First-principles data

Crystal, Space group, Case, Theory, Remark, Result, observed
CaF2, Fm-3m, -, AM05, -, mean atomic volume 13.4 A^3/atom, "volume 13.59 Å³/atom (298 K, diffraction)"
ordered Cd0.625Hg0.125Zn0.25Se, "P3m1, no. 156", -, PET-OMAD-S (machine-learned potential), without LO-TO splitting, ω_max(Γ) 219 cm⁻¹, -
ordered Hf0.5Zr0.5Si0.5Ge0.5O4, "I-4m2, no. 119", -, PBEsol, -, enthalpy of formation -2.93 eV atom⁻¹, -
ScGeSbSe4, "R3m, no. 160", -, HSE06, -, theoretical lowest direct band-gap energy E_dir 0.466 eV, -
TiSe2, "P4_2/mnm, no. 136", -, HISS, -, lowest q = 0 optical phonon frequency ν_opt (minus sign if imaginary) 22.40 cm⁻¹, -
La3N2, "R-3m, no. 166", using the Y3N2 cell parameters, vdW-DF3-opt1, -, D(E) averaged from about 0.2 eV below to about 0.2 eV above E_F 0.378 states/eV per atom, -
SrYAu2Ga2, "P-3m1, no. 164", -, PBEsol, -, lowest q = 0 optical phonon frequency ν_opt (minus sign if imaginary) 68.12 cm⁻¹, -
SnGe5Se5Te, "P3m1, no. 156", at 1.5 GPa, LDA, -, mean atomic volume 22.3 A^3/atom, -